MVS run on orthorhombic IrCo₂RuSi₄ (Pmmm), under 10 GPa pressure finished: electronic DOS in a window of about ±0.2 eV centered on the Fermi energy = 0.456 states/eV per atom
r2SCAN meta-GGA run on rhombohedral CaPt₄In₂Sn (R3̄m) finished: electronic DOS in a window of about ±0.2 eV centered on the Fermi energy = 0.339 states/eV per atom
AM05 run on tetragonal Cu₂RhAl₃ (P4/mmm) finished: electronic DOS in a window of about ±0.2 eV centered on the Fermi energy = 0.350 states/eV per atom
r2SCAN meta-GGA run on tetragonal TiNb₄C₄ (I4/m), +1% [110] uniaxial strain finished: electronic DOS in a window of about ±0.2 eV centered on the Fermi energy = 0.457 states/eV per atom, E(ε) − E(0) = 1.467 meV atom⁻¹, uniaxial stress (+ tensile, − compressive) = 3.765 GPa
v2-sregTM run on rhombohedral Ir₃PtPd (R3m), under 2.5 GPa pressure finished: electronic DOS in a window of about ±0.2 eV centered on the Fermi energy = 1.234 states/eV per atom
GGA-PBEsol run on trigonal LiSmCu₂P₂ (P3̄m1) finished: electronic DOS in a window of about ±0.2 eV centered on the Fermi energy = 1.630 states/eV per atom, spin polarization P close to the Fermi level = 87.55 %, largest on-site spin moment = 5.283 μ_B
r2SCAN+SOC run on tetragonal Sc₂FeGa₄Sn₂ (I4/mmm), (001) in-plane biaxial strain of +1.5% finished: electronic DOS in a window of about ±0.2 eV centered on the Fermi energy = 0.252 states/eV per atom
GGA-PBEsol run on monoclinic Co₄PdCu (Cm) finished: electronic DOS in a window of about ±0.2 eV centered on the Fermi energy = 1.006 states/eV per atom, spin polarization P close to the Fermi level = -70.03 %, largest on-site spin moment = 1.754 μ_B
r2SCAN meta-GGA run on orthorhombic Cr₃Fe₅ (Cmmm) (remark: doubtful) finished: electronic DOS in a window of about ±0.2 eV centered on the Fermi energy = 0.966 states/eV per atom, spin polarization P close to the Fermi level = -28.46 %, largest on-site spin moment = 2.339 μ_B
r2SCAN meta-GGA run on rhombohedral Sc₂InO (R3̄m), under 3 GPa pressure finished: electronic DOS in a window of about ±0.2 eV centered on the Fermi energy = 0.290 states/eV per atom, mean carrier speed at the Fermi energy = 5.113 10⁵ m/s
r2SCAN+rVV10 run on Y2Ni3SnGe4 (P-4m2) finished: electronic DOS in a window of about ±0.2 eV centered on the Fermi energy = 0.297 states/eV per atom
DFT-LDA run on In3GaNAs3 (R3m) finished: electronic DOS in a window of about ±0.2 eV centered on the Fermi energy = 0.126 states/eV per atom
r2SCAN meta-GGA run on orthorhombic V₂WSi₆ (C222), -1% [001] uniaxial strain finished: electronic DOS in a window of about ±0.2 eV centered on the Fermi energy = 0.395 states/eV per atom, E(ε) − E(0) = 1.606 meV atom⁻¹, uniaxial stress (+ tensile, − compressive) = -4.518 GPa
r2SCAN meta-GGA run on hexagonal Co₂Sn (P6₃/mmc) finished: electronic DOS in a window of about ±0.2 eV centered on the Fermi energy = 1.526 states/eV per atom, spin polarization P close to the Fermi level = -77.19 %, largest on-site spin moment = 1.724 μ_B
DFT-LDA run on cubic Cu₇Cd (Fm3̄m) finished: electronic DOS in a window of about ±0.2 eV centered on the Fermi energy = 0.300 states/eV per atom
MS0 run on cubic K₂ScRuO₆ (Fm3̄m) finished: electronic DOS in a window of about ±0.2 eV centered on the Fermi energy = 0.397 states/eV per atom
MS-B86bl run on monoclinic CoNiC₂ (Pm) finished: electronic DOS in a window of about ±0.2 eV centered on the Fermi energy = 0.739 states/eV per atom, mean carrier speed at the Fermi energy = 2.523 10⁵ m/s
HSE06 hybrid DFT run on cubic AgCu₇ (Fm3̄m) finished: electronic DOS in a window of about ±0.2 eV centered on the Fermi energy = 0.241 states/eV per atom
r2SCAN meta-GGA run on Cu2Pd5 (C2/m) finished: electronic DOS in a window of about ±0.2 eV centered on the Fermi energy = 1.117 states/eV per atom
WC run on TiPd2Au4 (C2/m) finished: electronic DOS in a window of about ±0.2 eV centered on the Fermi energy = 0.521 states/eV per atom
HSE06 hybrid DFT run on tetragonal UAuC₂ (P4/nmm) finished: electronic DOS in a window of about ±0.2 eV centered on the Fermi energy = 0.368 states/eV per atom, spin polarization P close to the Fermi level = 20.09 %, largest on-site spin moment = 1.747 μ_B
r2SCAN+SOC run on orthorhombic Sr₄Hg₃Ga (Pmm2) finished: electronic DOS in a window of about ±0.2 eV centered on the Fermi energy = 0.796 states/eV per atom
SG4 run on PdPt2Sb2 (R-3m), +2% uniaxial strain along [11-20], other dimensions held finished: electronic DOS in a window of about ±0.2 eV centered on the Fermi energy = 0.374 states/eV per atom, E(ε) − E(0) = 4.277 meV atom⁻¹, uniaxial stress (+ tensile, − compressive) = 3.429 GPa
WC run on hexagonal CrPt₃ (P6₃/mmc) finished: electronic DOS in a window of about ±0.2 eV centered on the Fermi energy = 1.385 states/eV per atom, spin polarization P close to the Fermi level = 60.59 %, largest on-site spin moment = 2.268 μ_B [experiment: CrPt3 (Pm-3m): ordered moment = 2.88 μB (for Cr, polarized neutron diffraction)]
OFR2 run on trigonal Sc₂C (P3̄m1), (0001) in-plane biaxial strain of -0.75% finished: electronic DOS in a window of about ±0.2 eV centered on the Fermi energy = 0.783 states/eV per atom, mean carrier speed at the Fermi energy = 2.142 10⁵ m/s, E(ε) − E(0) = 1.967 meV atom⁻¹, direction-averaged in-plane stress σip (positive for tension) = -1.968 GPa
r2SCAN meta-GGA run on CrCo5 (P-62m) (remark: doubtful) finished: electronic DOS in a window of about ±0.2 eV centered on the Fermi energy = 0.829 states/eV per atom, spin polarization P close to the Fermi level = -50.11 %, largest on-site spin moment = 3.161 μ_B
SCAN+rVV10 run on tetragonal FeRh₃Ni₃ (I4mm) finished: electronic DOS in a window of about ±0.2 eV centered on the Fermi energy = 1.160 states/eV per atom, spin polarization P close to the Fermi level = -27.06 %, largest on-site spin moment = 3.028 μ_B
r2SCAN meta-GGA run on Ti3Co5Al2 (P4/mmm) finished: electronic DOS in a window of about ±0.2 eV centered on the Fermi energy = 0.354 states/eV per atom, spin polarization P close to the Fermi level = 78.57 %, largest on-site spin moment = 1.334 μ_B
HSE06 hybrid DFT run on YPtAu4 (F-43m) finished: electronic DOS in a window of about ±0.2 eV centered on the Fermi energy = 0.492 states/eV per atom
r2SCAN+rVV10 run on tetragonal V₈Ni (I4/mmm) finished: electronic DOS in a window of about ±0.2 eV centered on the Fermi energy = 0.963 states/eV per atom
HSE06 hybrid DFT run on monoclinic SrCaPd₂Al₄Si₂ (C2), (100) in-plane biaxial strain of -2.4% finished: electronic DOS in a window of about ±0.2 eV centered on the Fermi energy = 0.218 states/eV per atom, direction-averaged in-plane stress σip (positive for tension) = -4.000 GPa
vdW-DF3-opt2 run on Sr3Tl (P4/mmm) (remark: doubtful) finished: electronic DOS in a window of about ±0.2 eV centered on the Fermi energy = 1.033 states/eV per atom